Computed values

We ran r2SCAN+D3(BJ) on a sheet of SnGeS2Se2 (Pm) (2 layers) (remark: doubtful) and found that its E_vac − E_CBM is 5.96 eV.
We ran r2SCAN on a 2D sheet of In3Se2S and found that its E_vac − E_CBM is 4.14 eV.
We ran LDA on a 2D sheet of orthorhombic GeSe (2 monolayers) and found that its E_vac − E_CBM is 3.73 eV. Experimentally, GeSe (Pnma) has an electron affinity of 4.27 eV (ionisation energy less the band gap).
We ran HSE06@PBE on a (010)-oriented In2AlP3 surface (Cc, #9) (12.2 Å thick layer) and found that its E_vac − E_CBM is 3.93 eV.
We ran PBE on the (010) surface of GeSi2N4 (P21/m) (7.4 Å film) and found that its E_vac − E_CBM is 4.71 eV.
When a (110)-oriented Si surface (hydrogen-terminated film, 15.5 Å thick) is calculated with r2SCAN, the E_vac − E_CBM is 3.69 eV.
We ran PBE on a (11-20)-oriented In2AlAs3 surface (P3m1, #156) (6.3 Å thick layer) and found that its E_vac − E_CBM is 4.63 eV.
We ran PBE on a substitutional As atom (AsC) in a sheet of C (1-in-32 replacement) (remark: doubtful) and found that its E_vac − E_CBM is 4.15 eV.